Computed values

At the DFT-r2SCAN level, tetragonal Mn3Co (space group #123) shows a mean interband ε2 from 800 to 2500 nm of 23. At the r²SCAN+U level, trigonal LaCrSeO6 (space group #163) shows an energy above hull of 52 meV/atom and a density of 5.39 g/cm³. At the DFT-r2SCAN level, Mg3ZnBi (space group P21/m) shows a reflectance (450 nm) of 64 %, a reflectance (550 nm) of 63 %, a reflectance (633 nm) of 63 % and a reflectance (650 nm) of 63 %. At the DFT-r2SCAN level, triclinic Na3B7O12 (space group #2) shows a mean Bader basin volume (Na) of 8.9 Å³, a mean Bader basin volume (B) of 1.4 Å³ and a mean Bader basin volume (O) of 15.8 Å³. At the r²SCAN+rVV10 level, rhombohedral FrRbBr2 (space group #166) shows a field gradient Vzz (Fr) of -8.71 ×10²¹ V/m², a field gradient's asymmetry (Fr) of 0.00, a field gradient Vzz (Rb) of 1.12 ×10²¹ V/m², a field gradient's asymmetry (Rb) of 0.00, a quadrupole coupling size (Rb) of 3.61 MHz and a highest NQR line (Rb) of 1.81 MHz. At the DFT-r2SCAN level, tetragonal FeRh4In3 (space group #123) shows a formation energy of -0.44 eV per atom. At the r²SCAN+rVV10 level, orthorhombic Rb2NiWS4 (space group #70) shows a hole mass (along c) of 1.6 m_e, a hole mass (along a) of 2.3 m_e and a hole mass (along b) of 3.7 m_e. According to DFT-r2SCAN, tetragonal MgPt5Ag2 (space group #139) has a nearest neighbours (Mg–Pt) of 2.75 Å, a nearest neighbours (Pt–Pt) of 2.75 Å and a nearest neighbours (Ag–Ag) of 2.80 Å. According to r²SCAN+rVV10, C16H11ClOSe (space group P-1) has a bulk modulus of 12 GPa. According to DFT-r2SCAN, rhombohedral Ta2V3Ru (space group #166) has an interband ε2 (0.5 eV) of 50, an interband ε2 (0.75 eV) of 37, an interband ε2 (1 eV) of 35, an interband ε2 (1.25 eV) of 32, an interband ε2 (1.5 eV) of 38 and an interband ε2 (2 eV) of 42. At the r²SCAN shifted to the HSE06 gap level, orthorhombic uranyl dibromide (space group #62) shows a refractive index at 589 nm (along a) of 2.16, a refractive index at 589 nm (along b) of 2.73 and a refractive index at 589 nm (along c) of 2.15. According to r²SCAN shifted to the HSE06 gap, Na3LaPu2S6 (space group C2/m) has a theoretical onset above band gap of 0.57 eV, an onset of direct absorption at 10 per μm of 3.69 eV, a direct absorption at 589 nm of 0.00 per μm and an efficiency of an ideal solar cell 0.5 μm thick by direct absorption of 7.8 %. According to DFT-r2SCAN, monoclinic Au8Ga2Sn (space group #12) has a formation energy of -0.05 eV per atom. At the DFT-r2SCAN level, hexagonal Ti5AlGe3 (space group #193) shows a volume of 15.7 Å³ per atom. In the lab, YAgSiS4 (P21/c) shows a band gap of 3.18 eV. According to DFT-r2SCAN, monoclinic YAgSiS4 (space group #11) has a theoretical least direct gap of 2.27 eV. According to r²SCAN+rVV10, tetragonal Ba2RhN (space group #123) has an interband ε2 (0.5 eV) of 18, an interband ε2 (0.75 eV) of 15, an interband ε2 (1 eV) of 6.4, an interband ε2 (1.25 eV) of 7.4, an interband ε2 (1.5 eV) of 13 and an interband ε2 (2 eV) of 13.